Simulation summary

We ran PBEsol+D3(BJ) on rock-salt cesium bromide ((001) in-plane biaxial strain of -3%) and found that its lowest zone-centre optic mode frequency (negative when imaginary) is 80.13 cm⁻¹.
When a sheet of MoSSe (-1.5% in-plane uniaxial strain perpendicular to the shortest lattice vector) is calculated with HSE06@PBE (remark: doubtful), the E_vac − E_VBM is 6.16 eV.
When B2 RhAl in Pm-3m (at 2.5 GPa) is calculated with GGA-PBE, the cell volume per atom is 13.4 Å3/atom.
We ran GFN1-xTB (tight binding) on a sheet of WSSe (+0.8% biaxial strain in its plane) (remark: doubtful) and found that its hole effective mass (harmonic mean over directions) is 0.761 m₀.
When Pb2GeS3 in P3m1 is calculated with GGA-PBEsol, the enthalpy of formation is -0.43 eV per atom.
We ran HSE on Bi₂Pt₂Te₅ in P-3m1 and found that its computed energy band gap is 0.00 eV.
We ran PET-MAD-S 1.6 (machine-learned potential) on ε-iron monosilicide ((111) in-plane biaxial strain of -1%) and found that its E_strain is 3.011 meV/atom and its average in-plane stress (σxx + σyy)/2 (tensile > 0) is -4.660 GPa.
When TiMg₂SiO₆ in R3 is calculated with SevenNet-l3i5+D3(BJ) (machine-learned potential), the cell volume per atom is 9.6 Å3/atom.
When Ge₃Hf₃N₈ in P-6 ((0001) in-plane biaxial strain of -1%) is calculated with r²SCAN, the computed direct gap Eg,dir is 2.027 eV.
When BiNb in I4₁md ((001) in-plane biaxial strain of +0.8%) is calculated with HSE (remark: doubtful: the step to a band edge, which was taken from another method's bands, may not hold here), the computed energy band gap is 0.00 eV.
When PbGa in C2/m is calculated with PBE+D3 (remark: doubtful: it includes the strain energy of another functional's geometry), the enthalpy of formation is 0.03 eV per atom.
We ran rev-vdW-DF2 on ordered W₀.₅Mo₀.₅O₃ in Amm2 and found that its enthalpy of formation is -2.14 eV per atom.
When SnIn₃Au₄ in Pmm2 (-2.4% [001] uniaxial strain) is calculated with r²SCAN+rVV10, the cell volume per atom is 20.9 Å3/atom.
We ran r²SCAN on vacancy-ordered double perovskite Rb2SnCl6 in Fm-3m (+3% uniaxial strain along [110], other dimensions held) (remark: doubtful) and found that its hole effective mass (harmonic mean over directions) is 1.662 m₀.
We ran GGA-PBEsol on ZnCdAsCl in R3m (1 GPa) and found that its lattice parameter a is 4.106 Å, its unit cell dimension c is 20.21 Å, its D_calc is 4.863 g cm⁻³, its average nearest-neighbor distance is 2.485 Å, its shortest As–X distance (X in the first shell) is 2.374 Å and its maximum first-shell bond length around arsenic is 2.516 Å.
When ZnGaAlO4 in R3m is calculated with GGA-PBEsol, the computed direct gap Eg,dir is 1.886 eV.
When NiLiI₃O₉ in P-1 is calculated with PBE+U, the net magnetic moment μ is 0.00 μB per atom.
When BaMg2P2 in P-3m1 (+2.4% biaxial strain in the (10-10) plane) is calculated with AM05, the cell volume per atom is 25.8 Å3/atom.
We ran DFT-LDA on ordered LiCl₀.₂₅I₀.₇₅ in P3m1 and found that its enthalpy of formation is -1.65 eV per atom.
When ZnMg₂O₃ in P-6m2 ((0001) in-plane biaxial strain of -0.5%) is calculated with r²SCAN, the computed direct gap Eg,dir is 2.977 eV.
We ran revPBE on diiron silicide in P6₃/mmc and found that its near-Fermi-level density of states (DOS, window half-width ≈ 0.2 eV) is 0.898 states/eV per atom, its spin polarization near the Fermi level is -42.69 % and its maximum site-projected spin moment is 2.074 Bohr magnetons.
We ran GGA-PBE on zinc selenide (remark: doubtful) and found that its ⟨ε∞⟩ is 7.485 and its directionally averaged long-wavelength refractive index is 2.736. Experimentally, ZnSe (F-43m) has an electronic permittivity of 6.2 and a refractive index of 2.6 (cubic, single crystal, at 633 nm).
When SnGe₂SiO₈ in C2 is calculated with GGA-PBEsol, the computed direct gap Eg,dir is 2.878 eV.
When GaAlNAs in P3m1 (+3% uniaxial strain along [1-100]) is calculated with rev-vdW-DF2, the cell volume per atom is 17.3 Å3/atom.